Computed values

[r2SCAN meta-GGA] ThCr2Si2-type SrCo2P2 (remark: the magnetic order is undecided): total magnetic moment per atom = 0.22 Bohr magnetons per atom
[r2SCAN meta-GGA] orthorhombic LaRhO3: volume = 12.5 Å³/atom; vs measured: volume 12.43 Å³/atom (294 K, diffraction)
[r²SCAN+rVV10] Li2Y2Ge2Mo9O24 (P3m1): shear modulus = 64 GPa, Young modulus = 168 GPa
[r2SCAN meta-GGA] YVCo3 (#156): volume = 14.2 Å³/atom
[HSE06 hybrid DFT] 3R-CuAlO2, spin polarization neglected: volume = 10.0 Å³/atom; vs measured: CuAlO2 (R-3m): volume 10.04 Å³/atom (diffraction)
[r²SCAN+U] Mn3Fe9O16 (#6): calculated smallest direct gap = 1.21 eV
[r2SCAN meta-GGA] Fe5Si3 (Pbam) (remark: the magnetic order is undecided): largest local moment = 2.48 Bohr magnetons, magnetization = 0.00 T, magnitude of the spin polarization at the Fermi level = 0.00 %, magnetic energy difference ΔE = E_other − E_FM (lowest-energy other order) = -2 meV per magnetic atom; vs measured: Fe5Si3 (D8_8 (Mn5Si3 type), P63/mcm): ordered moment 1.05 μB (for Fe, 0 K, 4d site); Fe5Si3 (P63/mcm): saturation magnetisation 0.75 T
[r²SCAN+rVV10] TiAgAu2P5 (#11): theoretical density = 6.53 g/cm³, energy relative to competing phases = 147 meV per atom, cohesive energy = 3.95 eV per atom, electronic density of states at the Fermi level N(E_F) = 0.17 per eV per atom
[HSE06 hybrid DFT] BiPaPuO6 (#12): HSE06 Young's modulus = 184 GPa, elastic shear modulus μ at the HSE06 level = 68 GPa, K_HSE06 = 197 GPa, Z_ac = 55.6 MRayl
[HSE06 hybrid DFT] La2CuTiO6 (#13): formation energy = -2.88 eV per atom
[r2SCAN meta-GGA] Ba2SrGe2 (#127): formation energy = -0.60 eV per atom
[r2SCAN meta-GGA] SnIrO4 (#65): volume = 11.5 Å³/atom
[r2SCAN meta-GGA] Cu2TaIr3S8 (#121), (001) surface plane: specific surface energy = 0.85 J m⁻²
[HSE06 with spin-orbit coupling] PdSiS3 (#12): calculated VBM–CBM gap = 2.31 eV
[r2SCAN meta-GGA] AuCrS2 (#194): volume = 19.3 Å³/atom; vs measured: AuCrS2 (R3m): volume 18.78 Å³/atom (diffraction)
[r²SCAN+rVV10] Y2TiSnO6 (#11): formation energy = -3.31 eV per atom
[r²SCAN+rVV10] CoP2 (#58): theoretical density = 5.20 g/cm³, cohesive energy = 4.53 eV per atom, electronic density of states at the Fermi level N(E_F) = 0.279 per eV per atom; vs measured: CoP2 (monoclinic, P21/c): density 5.08 g/cm³ (300 K)
[HSE06 hybrid DFT] RaAc2O4 (#62): HSE06 Young's modulus = 97 GPa, shear modulus = 37 GPa, bulk modulus B = 79 GPa, minimum shear modulus = 31.0 GPa, amorphous-limit thermal conductivity = 0.6 W/mK
[r²SCAN+U] ZnNi4O8 (#166): compression modulus = 126 GPa
[r²SCAN+DMFT at 600 K with a fixed double counting, paramagnetic] RuRe2O6 (#60), double counting: fixed, bands: r2scan, kelvin: 600: paramagnetic DMFT band gap = 0.0 eV, DMFT mass enhancement 1/Z = 1.23, linear specific-heat coefficient γ (DMFT, per f.u.) = 12.3 mJ/(mol K²), largest screened local moment along one axis from paramagnetic DMFT = 0.26 Bohr magnetons, max. local √⟨m_z²⟩ (DMFT) = 1.39 Bohr magnetons
[r2SCAN meta-GGA] CuAl3O6 (#206): calculated smallest direct gap = 1.23 eV
[HSE06 hybrid DFT] NbVS4 (#51): calculated smallest direct gap = 0.89 eV
[r2SCAN meta-GGA] Pd6BiSe2 (#107): theoretical density = 10.02 g/cm³, energy relative to competing phases = 61 meV per atom, cohesive energy = 3.78 eV per atom, electronic density of states at the Fermi level N(E_F) = 0.64 per eV per atom
[r2SCAN meta-GGA] Ba3V2O7 (P21/m): largest local moment = 0.73 Bohr magnetons, magnetization = 0.00 T, magnetic energy difference ΔE = E_other − E_FM (lowest-energy other order) = -26 meV per magnetic atom
[r²SCAN+rVV10] VCu2Bi (#139): formation energy = 0.12 eV per atom
[r²SCAN+U] CrRh3O6 (#13): total magnetic moment per atom = 0.00 Bohr magnetons per atom
[r²SCAN+U] ZnNiPtO4 (#74): total magnetic moment per atom = 0.00 Bohr magnetons per atom
[G0W0 from r²SCAN, before the exciton] Li3PO4 (I-42m): one-shot GW bandgap before subtracting the exciton binding energy = 9.83 eV
[r²SCAN+U] Re2TcO6 (#162): theoretical density = 9.88 g/cm³, energy relative to competing phases = 32 meV per atom
[r2SCAN meta-GGA] Bi2NiO6 (P42/mnm), (110) surface: work function Φ = 6.52 eV
[r2SCAN meta-GGA] Sc4Fe7Si (#164): volume = 14.6 Å³/atom
[r²SCAN+rVV10] C3N (C2/m): total magnetic moment per atom = 0.00 Bohr magnetons per atom